Computed values

compound, space group, measured, functional, remark, result
CoMo2, Fm-3m, -, LDA, not the ground state, density of states within about 0.2 eV of the Fermi level 1.361 states/eV per atom; mean Fermi velocity 3.219 10⁵ m/s
cubic sodium tetrathioantimonate, -, Na3SbS4 (P-421c): volume 23.39 Å³/atom (diffraction), PET-MAD-S 1.6 (machine-learned potential), -, volume 22.9 Å³ per atom